| compound | space group | case | measured | functional | remark | result |
|---|---|---|---|---|---|---|
| triclinic BiLi₂RbBr₃Cl₃ | P1, no. 1 | -0.5% (100) biaxial strain | - | r2SCAN | without LO-TO splitting | highest phonon wavenumber at q = 0 (without LO–TO splitting) 280 cm^-1 |
| rhombohedral ordered ZnS₀.₄Se₀.₄Te₀.₂ | R3m, no. 160 | - | - | r2SCAN+D3(BJ) | - | cell volume per atom 22.2 Å³/atom |
| tetragonal PbFI | P4/nmm, no. 129 | - | volume 26.33 Å³/atom (293 K, diffraction) | PET-MAD-S 1.6 (machine-learned potential) | doubtful: it relaxed to a cell whose proportions differ from the given one's by over 8% | cell volume per atom 27.1 Å³/atom |
| tetragonal lanthanum indium carbide LaInC | P4/nmm, no. 129 | with the lattice vectors of LaInO | - | rMS-RPBEl | doubtful | N(E) within ~0.2 eV of E_F 0.772 states/eV per atom |